Computed values

Experimentally, Cs3ZnCl5 (I4/mcm) has a volume of 34.39 Å³/atom (292 K, diffraction). With GGA-PBE, we obtain for Cs3ZnCl5 in I4/mcm a volume of 37 Å3/atom.
With r²SCAN, we obtain for KNZn in #63 a mass density of 2.68 g/cm³ and an atomization energy per atom of 2.44 eV/atom.
With GGA-PBE, we obtain for NpO₄Si in #141 a largest site-resolved magnetic moment of 2.66 μB, a magnetization of 0.45 T and a ferromagnetic stabilization energy relative to the lowest competing magnetic order of 11 meV per magnetic atom.
Calculations on CoMnSc₂ in #139 with GGA-PBE yield a largest site-resolved magnetic moment of 2.80 μB, a magnetization of 0.00 T, a magnitude of the spin polarisation P at the Fermi energy of 0.0 % and a ferromagnetic stabilization energy relative to the lowest competing magnetic order of -6 meV per magnetic atom.
Calculations on BC8N in Imm2 with r2SCANh yield a computed band gap of 2.0 eV.
With PBE0, we obtain for AuBr₃Rb in #12 a computed band gap of 2.6 eV.
With r2SCAN+rVV10, we obtain for TlLuZrS6 in Pmmm a volume of 22 Å3/atom.
When BLi3O3 (P21/c) is measured, the volume is 8.74 Å³/atom (diffraction). With r²SCAN, we obtain for BLi₃O₃ in #161 a volume of 8 Å3/atom.
With r2SCAN+rVV10, we obtain for Sr2SnI6 in P-3m1 a formation energy per atom of -1.5 eV/atom.
Calculations on CsF₃Hg₂ in #123 with r²SCAN yield a net spin moment of 0.0 μB/atom.
With AFQMC on cohesion (against r2SCAN), we obtain for Li₃O₄Sb in #13 a change in cohesive energy on going from DFT to auxiliary-field QMC of 0.03 eV/atom.
Calculations on AgF₄Mo in #109 with r2SCAN+U yield a net spin moment of 0.0 μB/atom.
Calculations on CoFeS₄ in #14 with r2SCAN+rVV10 yield a formation energy per atom of -0.5 eV/atom.
Calculations on CaGeNi in #129 with r²SCAN yield a mass density of 4.98 g/cm³, an energy relative to competing phases of 21 meV/atom, an atomization energy per atom of 4.10 eV/atom and a total density of states (TDOS) at EF of 0.69 per eV per atom.
Calculations on Ga₁₁Ge₇Hg₇P₂₅ in #1 with r²SCAN yield a formation energy per atom of -0.2 eV/atom.
Calculations on Cl₄MnNi in #74 with GGA-PBE yield a formation energy per atom of -0.9 eV/atom.
Measurements on ClZr (R-3m) find a formation enthalpy of -63 kcal/mol (single crystal, 298.15 K). Calculations on ClZr in #166 with LDA yield a formation energy per atom of -1.5 eV/atom.
With r²SCAN, we obtain for KLaPtO3 in Pmmn a mass density of 7.16 g/cm³, an energy relative to competing phases of 179 meV/atom and an atomization energy per atom of 5.17 eV/atom.
Calculations on Li₆Ni₁₃O₃₂Si₆ in #12 with r2SCAN+U yield a volume of 9 Å3/atom.
Calculations on KS₂V in #166 with HSE06 yield a computed band gap of 2.0 eV.
Calculations on Be₂Hf in #191 (spin-unpolarized) with r²SCAN yield a computed band gap of 0.0 eV.
Calculations on Cs₂F₆HgPd in #139 with r2SCAN+rVV10 yield a mass density of 6.10 g/cm³ and an atomization energy per atom of 3.40 eV/atom.
Calculations on F₆HfRb₂ in #225 with r²SCAN yield a net spin moment of 0.0 μB/atom.
Calculations on GaSbTeZn in #156 with r2SCAN+rVV10 yield a mass density of 5.63 g/cm³, an energy relative to competing phases of 16 meV/atom and an atomization energy per atom of 2.86 eV/atom.